Crystal, Space group, Case, Method, Calculated electronic band gap [eV], measured
ordered Cd0.25Zn0.25Hg0.5S0.25Te0.75, Amm2, -, HSE06 hybrid DFT, 0.7, -
rock-salt NaBr, Fm-3m, at 3 GPa, GW (G₀W₀@PBEsol), 7.0, NaBr (Fm-3m) at ambient pressure: band gap 7.1 eV
Ca2AuB, R3m, -, HISS+SOC, 0.0, -
RbNaCdF6, P312, strained +3% in shear between [11-20] and [0001], r2SCAN meta-GGA, 0.0, -
monoclinic LuOF, -, -, HSE06 hybrid DFT, 6.4, -
GeC, P42/mnm, -, r2SCAN meta-GGA, 2.5, -
Nb11Os, Immm, -, vdW-DF3-opt1, 0.0, -
Cs2PdH6, Fm-3m, P = 3 GPa, DFT (PBEsol), 3.0, -